r²SCAN run on monoclinic Pb5SnS6 [No. 12] finished: volume = 26.3 Å³/atom
GGA-PBEsol run on hexagonal ZnMoN2 [No. 194] finished: volume = 9.6 Å³/atom
r²SCAN run on orthorhombic HfNb2Pd15Si3 [No. 65] finished: volume = 15.4 Å³/atom
r²SCAN run on Y4SiGeS2 [I-4m2] finished: volume = 23.4 Å³/atom
SevenNet-l3i5 (machine-learned potential) run on monoclinic Ir3Ni7 [No. 12] finished: volume = 11.9 Å³/atom
GGA-PBEsol run on Fr3As [P63/mmc] finished: volume = 49.5 Å³/atom
PET-MAD-S 1.6 (machine-learned potential) run on monoclinic Ba3CaSn2Sb4 [No. 5] finished: volume = 34.8 Å³/atom
GGA-PBEsol run on delafossite silver aluminate [No. 166] finished: volume = 11.0 Å³/atom; vs expt.: AgAlO2 (P63/mmc): volume 11.09 Å³/atom (diffraction)
HSE run on monoclinic K2TeSe3 [No. 14] finished: volume = 38.1 Å³/atom
r²SCAN run on monoclinic SrCaMg5Ag [No. 6] finished: volume = 27.0 Å³/atom
GGA-PBEsol run on orthorhombic SrMg2Ag [No. 63] finished: volume = 26.1 Å³/atom
GGA-PBEsol run on tetragonal NbCrN [No. 129] finished: volume = 10.9 Å³/atom; vs expt.: volume 11.36 Å³/atom (diffraction)
PET-MAD-S 1.6 (machine-learned potential) run on tetragonal Ti3Si2 [No. 127] finished: volume = 15.2 Å³/atom
MACE-MPA-0 (machine-learned potential) run on tetragonal SrCo2Sb2 [No. 139] (remark: doubtful: it relaxed to a cell whose proportions differ from the given one's by over 8%) finished: volume = 21.3 Å³/atom
r²SCAN+D3(BJ) run on PtTeSe2S2 [P1] finished: volume = 23.2 Å³/atom
vdW-DF3-opt1 run on monoclinic Cs2AsP2 [No. 12] finished: volume = 35.5 Å³/atom
PET-MAD-S 1.6 (machine-learned potential) run on Ba4SSe3 [R-3m] finished: volume = 35.6 Å³/atom
PET-OMAD-S (machine-learned potential) run on triclinic Zn8InGa3Mg4 [No. 2] finished: volume = 17.0 Å³/atom
HSE run on rhombohedral Mg2SeTe [No. 166] finished: volume = 23.2 Å³/atom
SevenNet-0 (machine-learned potential) run on orthorhombic Ti8Al5Ga [No. 71] finished: volume = 16.6 Å³/atom
r²SCAN run on TiAl [Pmma] finished: volume = 16.2 Å³/atom
GGA-PBEsol run on Ni3Co [P63/mmc] finished: volume = 10.4 Å³/atom
r²SCAN+SOC run on tetragonal Nb3MoAl4 [No. 107] finished: volume = 16.8 Å³/atom
GGA-PBEsol run on tetragonal CrIr5RhPd [No. 123] finished: volume = 13.7 Å³/atom